crystal; space group; method; result; observed
CoK₂H₇; P6₃mc, hexagonal; DFT (PBEsol); magnetic moment 0.0 Bohr magnetons per atom; -
ReCl4; Cmce; a test of r2SCAN+rVV10's magnetic order (no splitting calculated); average altermagnetic splitting ⟨ΔE⟩ from HSE06 0.000 eV; -
Ga₂ZnGeN₄; I4̄, tetragonal; DD-r2SCANH with spin-orbit coupling; calculated band gap 3.4 eV; Ga2ZnGeN4 (alloy, P63mc): band gap 3.02 eV
SrHgSe₂O₆; P2₁/c, monoclinic; hybrid DFT (HSE06); calculated smallest direct band-gap energy Eg,dir 4.71 eV; -
MgRbIBr₂; P4/mbm, tetragonal; HSE06 under pressure (with r2SCAN's cells and pressures); HSE06 minimum direct gap deformation potential dE_g^dir/d ln V -4.36 eV; -
RuV₂Nb; Fm3̄m, cubic; DFT (r2SCAN); magnetic moment 0.0 Bohr magnetons per atom; -
LuKF₄; Pmn2₁, orthorhombic; DFT (r2SCAN); E_f -3.9 eV per atom; -
half-Heusler AgMgSb; -; hybrid DFT (HSE06); calculated band gap 0.0 eV; AgMgSb (I-4c2): band gap 0.16 eV (estimate from experiment)
TcMnI₃Br₃; P3, trigonal; r2SCAN+U; E_f -0.7 eV per atom; -
PdMnN; P4/mmm, tetragonal; DFT (r2SCAN); average volume per atom 11 Å³ per atom; -
Fe7Rh2Ga; P4/mmm; DFT (r2SCAN); magnetic moment 2.0 Bohr magnetons per atom; -
AuCl; Cmme, orthorhombic; r2SCAN+rVV10; E_f -0.3 eV per atom; AuCl (I41/amd): formation enthalpy -35.2 kJ/mol (298 K)